DFT results

Calculations on trigonal Al6IrNiPt2 (P3m1) with PBEsol+DMFT yield a largest lasting moment of a d shell in the paramagnet of 0.014 μB, a largest instantaneous moment of a d shell of 0.952 μB and a mass enhancement of the quasiparticles of 1.035.
With RPA@r2SCAN, we obtain for monoclinic lithium orthoniobate (C2/m) (remark: doubtful: it includes the strain energy of another functional's geometry) a formation energy of -2.53 eV per atom.
Calculations on trigonal CrSnInF6 (P3) with N12 (remark: doubtful: it includes the strain energy of another functional's geometry) yield a formation energy of -2.34 eV per atom.
Calculations on RbAlPH (P63mc) with PET-OMAD-S (machine-learned potential) yield a shear modulus (Hill average) of 24.18 GPa, a Young's modulus (Hill average) of 60.22 GPa, an elastic constant C11 of 83.99 GPa, an elastic constant C12 of 35.60 GPa, an elastic constant C13 of 19.53 GPa and an elastic constant C33 of 52.72 GPa.
With PBEsol, we obtain for rhombohedral Ga4Zn5Cu (R-3m) a density of states within about 0.2 eV of the Fermi level of 0.258 states/eV per atom, an elastic constant C11 of 117.8 GPa, an elastic constant C12 of 70.44 GPa, an elastic constant C13 of 59.95 GPa, an elastic constant C33 of 91.33 GPa and an elastic constant C44 of 14.06 GPa.
Calculations on orthorhombic Pd6RhMn (Fmmm) with MACE-MPA-0 (machine-learned potential) yield a formation energy of -0.09 eV per atom.
Calculations on monoclinic ordered Hf0.25Ti0.75O2 (Cm) (+2% biaxial strain in (100), no Poisson relaxation) with PBEsol yield a calculated band gap of 2.32 eV.
As measured, unstrained RhIn (Pm-3m) has a volume of 16.32 Å³/atom (diffraction). Calculations on CsCl-type RhIn (Pm-3m) (+1% biaxial strain in the (110) plane) with PBEsol yield a volume of 16.4 Å³ per atom.
With HSE06, we obtain for cubic Pt4YBa (F-43m) (remark: doubtful: it includes the strain energy of another functional's geometry) a formation energy of -0.97 eV per atom.
Measurements on unstrained Co2MnGe (Fm-3m) find a saturation moment per atom of 1.232 μB. With PBEsol+SOC, we obtain for full-Heusler Co2MnGe ((111) biaxial strain, ε = +2%) a magnetic moment of 1.25 μB per atom.
Calculations on tetragonal CoRhSr2Si2 (P-4m2) ((001) biaxial strain, ε = +2.4%) with LDA yield a calculated band gap of 0.00 eV.
With LAK, we obtain for rhombohedral Zr2SnSrO6 (R3) a hole mass (harmonic mean over directions) of 1.180 m_e.
Calculations on trigonal V2SnS5Te (P3m1) with vdW-DF2 yield a volume of 23.0 Å³ per atom.
Calculations on MgHg2S3 (Cc) with HSE06 yield a calculated band gap of 1.62 eV.
Calculations on monoclinic Bi4Ag2Au (C2/m) with r²SCAN yield an elastic Debye temperature of 107.3 K.
Calculations on tetragonal Sn2Ag6Ca (P4/mmm) with PBEsol yield a bulk modulus of 76 GPa.